We ran M11 on C18H16O4S2 (space group P21/c) (at 2 GPa) and found that its calculated smallest direct gap is 8.081 eV.

We ran PBE0 on C8H6F4 (space group P-1) and found that its calculated smallest direct gap is 5.764 eV.

We ran r2SCAN+D3(BJ) on SiP (space group No. 164) and found that its calculated smallest direct gap is 2.152 eV. In experiments on SiP (Cmc21), the band gap is 1.71 eV.

We ran HSE06 hybrid DFT on C$_3$H$_6$CrN$_2$O$_6$ (space group No. 11) ((001) plane strained biaxially by -2.25%, remaining dimensions unchanged) and found that its calculated smallest direct gap is 2.845 eV.